First-principles data

formula  symmetry  case  method  remark  atomic volume [A^3/atom]  lab value
Mo2S2SeTe  P3m1  -  optB88-vdW  -  21  -
BaRuAsO6  P312  -  r²SCAN  not the ground state  14  -
Rh4Cu  I4/m  -  PBEsol  -  13  -
AlSb (aluminum antimonide)  -  +1% isotropic strain within the (111) plane  PET-OMat-S+D3(BJ) (machine-learned potential)  -  30  unstrained AlSb (F-43m): volume = 28.86 Å³/atom (diffraction)
FrAg3S2  P-3m1  -  r²SCAN  -  32  -
intermetallic TaRuIrAl  Pmmm  -  PBEsol  -  15  -
In4GeP2S  I-42m  -  HSE06  -  27  -
Mg2SiO4  Fd-3m  -  PBEsol  -  9  volume = 9.36 Å³/atom (diffraction)
intermetallic TaWMo4  Cmmm  -  EAM (force field)  -  16  -
Cu2MgGeSe4  I-4  -  PBEsol  -  22  -
intermetallic BaY3  P4/mmm  -  PET-MAD-S 1.6 (machine-learned potential)  -  38  -
Mg3AuAl3Si2  P-62m  -  LDA  -  17  -
LiO (lithium oxide)  P4_2/mmc  -  MACE-MPA-0 (machine-learned potential)  -  11  LiO (P63/mmc): volume = 8.37 Å³/atom (diffraction)
Fe4AlGaB4  C2/m  -  HSE06  -  9  -
Ga2GeSe  I-42d  at 4 GPa  PBEsol+D3(BJ)  -  22  -
Li2BaGeO4  I-42m  -  PBEsol  -  13  -
L12 ZrRh3  -  -  PBEsol  -  15  volume = 15.06 Å³/atom (diffraction)
intermetallic Mg6IrRh2  P-3m1  -  BEEF-vdW  -  17  -
TaNb2N (tantalum niobium nitride)  C2/m  -  r2SCAN+rVV10  -  15  -
LiBa2TiO6 (lithium barium titanium oxide)  Fm-3m  -  r²SCAN  -  13  -
Sn2O3 (tin oxide)  C2/m  +2% isotropic strain within the (001) plane  MACE-MPA-0+D3(BJ) (machine-learned potential)  -  15  -
Li3Cr2MoO6 (lithium chromium molybdenum oxide)  C2/m  -  PBEsol  doubtful  9  -
CsCl-type RhIn  Pm-3m  +0.8% biaxial strain in the (110) plane  r²SCAN  -  17  unstrained RhIn (Pm-3m): volume = 16.32 Å³/atom (diffraction)
BiGaO3 (bismuth gallium oxide)  Cm  pressurized to 6 GPa  SevenNet-0+D3(BJ) (machine-learned potential)  -  12  -
Sc3InN4 (scandium indium nitride)  Cmmm  -  r²SCAN  -  12  -
CaCdAsH  P6_3mc  under uniaxial strain of +1% in the [11-20] direction  HSE06  -  21  -
SnFCl  P4/nmm  -  PBEsol  -  19  SnFCl (Pnma): volume = 22.59 Å³/atom (diffraction)
In6P3AsSb2  P3m1  -  HSE06  -  29  -
YAu3Ge (yttrium gold germanide)  P4mm  -  PBEsol  -  20  -
AlB3P2Sb2  Cmm2  -  HSE06  -  17  -
GeSi3  Cmcm  -1.5% biaxial strain in the (001) plane  r²SCAN  -  20  -
NaO3 (sodium oxide)  P2_1  pressurized to 10 GPa  r²SCAN  doubtful: the cells may differ in a second way, such as a distortion that only some of them made, so their differences needn't come from the stated change  10  NaO3 (Imm2) at ambient pressure: volume = 13.33 Å³/atom (diffraction)